First-principles data

Within DFT (r2SCAN), Ho4PtCu3 (Pm) is found to have a K$_0$ of 85 GPa.

Within DFT (r2SCAN), SrY$_2$S$_4$ (Pnma, no. 62) is found to have a K$_0$ of 63 GPa.

SrGa$_2$(SeO$_3$)$_4$ (P$\bar{1}$, no. 2) was studied in DFT (r2SCAN), where its K$_0$ equals 61 GPa.

Within DFT (r2SCAN), HgZnSeS (R3m, no. 160) is found to have a K$_0$ of 61 GPa.

Li$_2$Y$_4$InGe$_4$ (C2/m, no. 12) was studied in DFT (r2SCAN), where its K$_0$ equals 68 GPa.

Within DFT (r2SCAN), Ir2Si3 (P63/mmc) is found to have a K$_0$ of 210 GPa.

Experiment gives MnWO4 (P2/c) a bulk modulus of 131 GPa (single crystal, high-pressure single-crystal diffraction of Macavei and Schulz). manganese tungstate (P2/c, no. 13) was studied in r2SCAN+rVV10, where its K$_0$ equals 145 GPa.

MgSn$_2$O$_5$ (Cmcm, no. 63) was studied in DFT (r2SCAN), where its K$_0$ equals 153 GPa.